GeSi3 in P3m1, (11-20) surface, 7.7 Å film, hydrogen-capped; hybrid DFT (HSE06); theoretical band gap: 2.37 eV
(11-20)-oriented PbSnSSe surface in R3m, film 8.4 angstroms in thickness; HSE06@PBE; theoretical band gap: 1.40 eV
BaSr3Cl8 in Pm-3m; DFT-LDA; theoretical band gap: 5.27 eV
(1 1 0)-oriented CsKSe surface in F-43m, film 5.7 angstroms in thickness; revTPSS; theoretical band gap: 2.00 eV
(1 1 0)-oriented calcium hydride fluoride surface in F-43m, film 11.6 angstroms in thickness; HSE06@PBE; theoretical band gap: 4.94 eV
(0 1 0)-oriented barium hydride surface in Pnma, film 10.3 angstroms in thickness; DFT (PBE); theoretical band gap: 2.65 eV
TiSi, (100) film, about 11 Å thick, with Zr for the outermost Ti; LDA (VWN); theoretical band gap: 0.00 eV
(11-20)-oriented GeSi4C surface in P3m1, film 5.5 angstroms in thickness; DFT (PBE); theoretical band gap: 0.00 eV
antimony telluride, atomically thin sheet; PBEsol+D3(BJ); theoretical band gap: 0.73 eV
(1 1 0)-oriented cubic aluminum nitride surface in F-43m, film 18.6 angstroms in thickness; HSE06@PBE; theoretical band gap: 4.09 eV [experiment: bulk AlN (zinc blende, F-43m): band gap 5.34 eV (indirect)]
TiSSe in R3m, atomically thin sheet, 3 monolayers; DFT (r2SCAN) (remark: doubtful: the smearing may have much effect on the result); theoretical band gap: 0.41 eV
SeS5 in C2; HSE06@PBE; theoretical band gap: 2.34 eV
Mg2SiGeP4 in I-4; PBEsol+D3(BJ); theoretical band gap: 1.20 eV
Ti3Ta2NbC6 in P2/m; DFT (r2SCAN); theoretical band gap: 0.00 eV
Co3Pd in Imm2, (100) surface, 7.7 Å film; DFT (PBE); theoretical band gap: 0.00 eV
MgPb in Pmma, (100) surface, 16.0 Å film; DFT-LDA; theoretical band gap: 0.00 eV
ZrTiO4 in P2/c; vdW-DF-C09; theoretical band gap: 2.70 eV [experiment: ZrTiO4 (alloy, Pbcn): band gap 3.65 eV (diffuse reflectance at room temperature)]
(0 0 1)-oriented lutetium nitride surface in Fm-3m, film 4.7 angstroms in thickness; DFT-LDA; theoretical band gap: 0.32 eV [experiment: bulk LuN (rock-salt, Fm-3m): band gap 1.55 eV]
(0 0 1)-oriented KNaTe surface in Pnma, film 14.1 angstroms in thickness; PBE+D4; theoretical band gap: 1.77 eV
(0 1 0)-oriented Ag2GeS3 surface in Cmc2_1, film 3.5 angstroms in thickness; HSE06@PBE; theoretical band gap: 2.62 eV [experiment: Ag2GeS3 (Cmc21): optical gap 2.04 eV (extrapolated as for an indirect gap, at an unstated temperature, by diffuse reflectance, on a polycrystalline sample)]
Mn3IrN in R-3m; DFT (PBEsol) (remark: not the ground state); theoretical band gap: 0.00 eV
tetragonal CaTiO3 in I4/mcm; hybrid DFT (HSE06); theoretical band gap: 3.82 eV [experiment: CaTiO3 (Pnma): band gap 3.4 eV]
HfZrO4, (010) film, about 10 Å thick (on the ordered crystal's own axes); DFT (PBEsol); theoretical band gap: 3.42 eV
Cd2Al4S7O in R3m; DFT (PBEsol); theoretical band gap: 0.89 eV
(11-20)-oriented wurtzite magnesium telluride surface, film 11.4 angstroms in thickness; DFT (PBEsol); theoretical band gap: 2.62 eV [experiment: bulk MgTe (β, wurtzite, P63mc): band gap 3.49 eV (direct)]
(1 0 1)-oriented Ta2Co surface in I4/mcm, film 7.6 angstroms in thickness; DFT (PBEsol); theoretical band gap: 0.00 eV [experiment: bulk Ta2Co (C16, I4/mcm): band gap 0 eV (a metal, no gap)]
zincblende copper(I) chloride in F-43m; HSEsol (remark: doubtful: the cells may differ in a second way, such as a distortion that only some of them made, so their differences needn't come from the stated change); theoretical band gap: 2.22 eV [experiment: band gap 3.4 eV (direct)]
rutile (titanium dioxide), (0 0 1)-oriented surface, film 7.4 angstroms in thickness; hybrid DFT (HSE06); theoretical band gap: 3.09 eV [experiment: bulk TiO2 (rutile, P42/mnm): band gap 3.0 eV (direct)]
(0 1 0)-oriented VMnB2 surface in Amm2, film 4.5 angstroms in thickness; DFT-LDA (remark: doubtful); theoretical band gap: 0.00 eV
HfSSe in C2/m, atomically thin sheet, 1L nanosheet; r²SCAN+D3(BJ); theoretical band gap: 1.03 eV
(11-20)-oriented ordered Sn0.25Si0.25Ge0.5 surface in R3m, hydrogen-terminated film, 4.1 Å thick; PBE+D3; theoretical band gap: 1.89 eV
(1 0 0)-oriented monoclinic InGaO3 surface, film 6.4 angstroms in thickness; HSE06@PBE (remark: doubtful: differences from other cells or methods may come from unequal k-meshes, smearings or other settings); theoretical band gap: 3.56 eV [experiment: bulk InGaO3 (β-Ga2O3 type, C2/m): band gap 3.3 eV (approximate)]